Computed values

According to HSE06, Hf₃Zn₂In (space group #123) has a cell volume per atom of 19.2 Å³ per atom.
At the HSE06 level, BaLaZr₂O₆ (space group #123) shows a cell volume per atom of 14.4 Å³ per atom.
At the HSEsol level, ScIr₂In (space group #225) shows a computed band gap of 0.00 eV.
At the LAK level, CoNi₃Pd₂ (space group #156) (cell parameters taken from CoNi₃Cu₂) shows a density of states within about 0.2 eV of the Fermi energy of 0.773 states/eV per atom, a spin polarization near E_F of -61.30 % and a highest spin moment of any atom of 1.922 μ_B.
According to r²SCAN, HfGaAl (space group #74) has an E_f of -0.49 eV atom⁻¹.
At the vdW-DF3-opt2 level, TaN (space group P-62m) (at 2 GPa) shows a cell volume per atom of 11.3 Å³ per atom. In the lab, TaN (P-62m) at ambient pressure shows a volume of 11.34 Å³/atom (diffraction).
According to rVV10, AgSnGaF₆ (space group #143) has a cell volume per atom of 13.8 Å³ per atom.
According to HSE06+D3(BJ), 1T-TaS₂ (-1.2% (0001) biaxial strain) has a density of states within about 0.2 eV of the Fermi energy of 0.361 states/eV per atom, an average v_F of 7.069 10⁵ m/s, an energy relative to the unstrained structure of 3.756 meV/atom and an average in-plane normal stress (+ tensile, − compressive) of -2.784 GPa.
According to r2SCAN+rVV10, VNi₂Pd (space group #123) has a computed band gap of 0.00 eV.
According to HSE06, Cu₂TlAlS₃Se (space group #1) has a computed E_g (direct) of 1.178 eV and an orientationally averaged effective hole mass (harmonic average) of 0.394 m0.
At the HSE06 level, LaAgTe (space group P4/nmm) (+1.5% uniaxial strain along [100]) (remark: without LO-TO splitting) shows a maximum zone-center phonon frequency (no LO-TO splitting) of 141 cm^-1.
According to GLLB-SC, CdZn₃Se₄ (space group #115) has a computed E_g (direct) of 1.858 eV. When CdZn3Se4 (alloy, F-43m) is measured, the band gap is 2.46 eV (film, 15 K, photoluminescence).
At the GGA-PBEsol level, V₃Pb (space group #63) shows a cell volume per atom of 15.7 Å³ per atom. Experimentally, V3Pb (Pm-3n) has a volume of 15.04 Å³/atom (diffraction).
According to SCAN+rVV10, BaMgLi2V2O8 (space group P-3) has a cell volume per atom of 11.9 Å³ per atom.
At the GGA-PBEsol level, Cd5HgS6 (space group P31m) (remark: without LO-TO splitting) shows a maximum zone-center phonon frequency (no LO-TO splitting) of 296 cm^-1.
According to GGA-PBEsol, Ba2Ge (space group Fm-3m) has a bulk modulus K of 23 GPa.
At the HSE06 level, Ba₂Y₂O₅ (space group #12) (-4.5% strain along the [100] axis, no transverse cell relaxation) shows a computed E_g (direct) of 4.369 eV.
According to GAM, In₃Al₂PSb₄ (space group #160) (+2% (0001) biaxial strain) (remark: without LO-TO splitting) has a maximum zone-center phonon frequency (no LO-TO splitting) of 403 cm^-1.
According to GGA-PBEsol, NbW₄Mo (space group #12) (under 2 GPa pressure) has a density of states within about 0.2 eV of the Fermi energy of 0.404 states/eV per atom.
According to TM, VRh (space group #63) has an E_f of -0.38 eV atom⁻¹.
At the r²SCAN level, Ca₃PbS₄ (space group #123) shows an orientationally averaged effective hole mass (harmonic average) of 0.192 m0.
At the r2SCAN+D3(BJ)-ATM+SOC level, La₄BiAsSb₂ (space group #10) shows a density of states within about 0.2 eV of the Fermi energy of 0.096 states/eV per atom.
According to GGA-PBEsol, CaAgIn (space group #139) has a c33 of 86.48 GPa, a c44 of 17.63 GPa, a polarization-averaged intraband plasma energy of 4.501 eV, a ħω_p,ab of 5.344 eV, a c-axis Drude plasma frequency of 1.917 eV and a product of resistivity and electron mean free path, averaged over directions of 17.54 10⁻¹⁶ Ω m².
At the r2SCAN+D3(BJ) level, WMo₂S₅Te (space group #156) (+1% (0001) biaxial strain) shows an energy relative to the unstrained structure of 2.945 meV/atom and an average in-plane normal stress (+ tensile, − compressive) of 2.453 GPa.